DFT (LDA) gives a neutral arsenic-site vacancy (VAs) (site 2 of 4) in Al5As7In2 (I-4m2) (simulation box of 28 atoms) a calculated largest energy gap near the Fermi level of 0.324 eV and a calculated occupied-unoccupied gap of 0.000 eV. DFT (LDA) predicts that ordered In0.5Ga0.5S0.25Se0.75 (P3m1) has a calculated largest energy gap near the Fermi level of 0.255 eV and a calculated occupied-unoccupied gap of 0.255 eV. DFT-PBE gives a neutral oxygen-site vacancy (VO) (site 3 of 4) in ordered Ba0.5Sr0.5TiO3 (P4mm) (simulation box of 30 atoms) (remark: doubtful: the moment doesn't fit the electron count, so bands are partly filled on this k-mesh) a total magnetic moment per cell of 1.412 μB and a largest local spin magnetic moment μ_spin of 0.152 μB. DFT-PBEsol predicts that the (110) surface of Au (Im-3m) (9.3 Å film) (remark: doubtful: it includes the strain energy of another functional's geometry) has a surface energy per unit area of 1.1 J m⁻². When Au (Fm-3m) is measured, the mean surface energy is 1.35 J/m² (solid-vapor interface). DFT-PBEsol gives copper-site platinum (PtCu) in BeCuIrLi (F-43m) (on 1 of 8 sublattice sites) a ΔE_sub of -0.9 eV. PET-OMAD-S (machine-learned potential) predicts that the (010) surface of SnPb2S3 (Immm) (8.8 Å film) has a surface energy per unit area of 0.3 J m⁻². PBE+D3(BJ) predicts that sulfur-site arsenic (AsS) in ordered AlSe0.5S0.5 (P-6m2) (on 1 of 18 sublattice sites) has a lattice parameter a of 3.654 Å, a lattice constant c of 15.94 Å, an average distance from the dopant site to its 3 nearest neighbors of 2.415 Å and a ΔV_atom/V_atom of 0.009 %. DFT-PBEsol predicts that a neutral sulfur-site vacancy (VS) in Hf2N2S (Immm) (simulation box of 25 atoms) has an average nearest-neighbor outward relaxation at the defect site of -0.001 Å and a displacement d_max of the most displaced host atom of 0.102 Å. DFT-PBE predicts that Ga3AlP2As2 (Pm) (remark: doubtful) has a static relative permittivity of 13. DFT-PBEsol predicts that N substituting for O (next to 2 Ti) in Ba2TiNbO6 (Cmmm) (1 in 18) has a density of states within about 0.4 eV of the Fermi energy of 0.181 states/eV per atom. vdW-DF-cx predicts that Ge2SSe (P21/m) has a calculated band gap E_g of 0.9 eV. As measured, Ge2SSe (alloy, Pnma) has a band gap of 1.28 eV (optical absorption). DFT-r2SCAN gives a neutral Al vacancy in GaAlP2 (I-42d) (32-atom cell) (remark: doubtful) a total magnetic moment per cell of 0.185 μB and a largest local spin magnetic moment μ_spin of 0.022 μB. DFT-PBE predicts that neutral carbon on the nitrogen site (CN) in CNTi2 (Pmm2) (simulation box of 32 atoms) has an average nearest-neighbor outward relaxation at the defect site of 0.006 Å and a displacement d_max of the most displaced host atom of 0.025 Å. DFT-PBE predicts that the (110) surface plane of ordered RbCl0.5Br0.5 (P4/mmm) (film 8.7 angstroms in thickness) has a surface energy per unit area of 0.2 J m⁻². WC gives the (001) surface plane of B20 MnSi (film 4.5 angstroms in thickness) (remark: doubtful: it includes the strain energy of another functional's geometry) a surface energy per unit area of 2.4 J m⁻². DFT-PBE predicts that SeTi (Pnma) (remark: doubtful: it includes the strain energy of another functional's geometry) has an E_form of -1.1 eV/atom. Experiment gives SeTi (phase not stated) a formation enthalpy of -222 kJ/mol (298.15 K, provisional value, uncertainty 42 kJ/mol, phase homogeneity range uncertain, calorimetry).